First-principles data

## gallium(III) antimonide (Pa-3)
PBE+D3(BJ) results
density of states within about 0.4 eV of the Fermi energy: 0.174 states/eV per atom

## ordered Mg0.5Zn0.5O (P-4m2)
rigid-ion Morse (force field) results
volume per atom: 11.9 Å^3/atom

## A15 Zr3Sn
SevenNet-0 (machine-learned potential) results
volume per atom: 22.6 Å^3/atom
experiment: volume 22.31 Å³/atom (diffraction)

## PdCo2B (Pnma)
PBE results
net magnetization: 0.62 μ_B/atom

## ordered GaP0.6As0.4 (R3m)
MACE-MPA-0 (machine-learned potential) results
modulus of rigidity (Hill average): 40.21 GPa
Hill Young's modulus EH: 102.5 GPa
stiffness matrix element C11: 134.9 GPa
stiffness matrix element C12: 49.45 GPa
stiffness matrix element C13: 42.14 GPa
stiffness matrix element C33: 143.7 GPa

## SrCaHf2O6 (P4/mmm)
LDA+U results
remark: doubtful
harmonic mean of the directional hole effective masses: 1.242 m₀

## ordered SnS0.25Se0.75 (Pm)
vdW-DF-C09 results
remark: doubtful
harmonic mean of the directional hole effective masses: 0.240 m₀

## TiSn2Si3O12 (P2), +1% biaxial strain in the (100) plane
PBEsol results
average electron effective mass: 0.87 m₀